1. Hf2PdSb3 (P-4m2): r2SCAN meta-GGA density 10.37 g/cm³, energy above competing phases 91 meV/atom, cohesive energy 4.61 eV/atom, states at Fermi level 0.45 per eV per atom
2. aluminum vanadate (No. 88): r2SCAN meta-GGA static permittivity 7.3
3. CaIn2P2 (R-3m): r2SCAN meta-GGA hole mass in the heaviest direction 0.802 mₑ, holes' distance to the next band at their edge 1.06 eV, mean mass of the heavier carrier 0.28 mₑ
4. CeNH (No. 129): r2SCAN+rVV10 density 6.06 g/cm³, cohesive energy 5.01 eV/atom
5. BaHoNi2O5 (No. 123): r2SCAN meta-GGA volume 12.1 Å³ per atom
6. Li2CuNbS4 (P31): r2SCAN with independent particles and HSE06's gap, at 589 nm birefringence at 589 nm, if that lies below the direct gap 0.026, refractive index at 589 nm, if that lies below the direct gap 2.24
7. Co8Al3B6 (No. 65): r2SCAN meta-GGA shear modulus 133 GPa, Young's modulus 335 GPa
8. BiSbO2I2 (No. 99): r2SCAN+rVV10 net moment 0.00 μB per atom
9. mercuric fluoride (No. 189): HSE06 hybrid DFT calculated band gap 2.73 eV
10. MoAsTe (No. 194): r2SCAN+D4 energy of formation -0.29 eV per atom
11. TlPb3Te3I (No. 221): r2SCAN+rVV10 energy of formation -0.38 eV per atom
12. In2Mo6Se7 (No. 146): r2SCAN meta-GGA energy of formation -0.51 eV per atom
13. CsSnIBr2 (No. 127): HSE06 hybrid DFT calculated least direct gap 0.85 eV, calculated band gap with spin-orbit coupling 0.70 eV [measured: CsSnIBr2 (alloy, Pm-3m): band gap = 1.65 eV (optical absorption onset)]
14. La3CuIn5 (No. 189): GGA-PBEsol calculated band gap 0.00 eV
15. Na2PdP2 (No. 63): HSE06 hybrid DFT calculated band gap 0.81 eV
16. Na2SrZnSb2 (Pmc21): r2SCAN meta-GGA net moment 0.00 μB per atom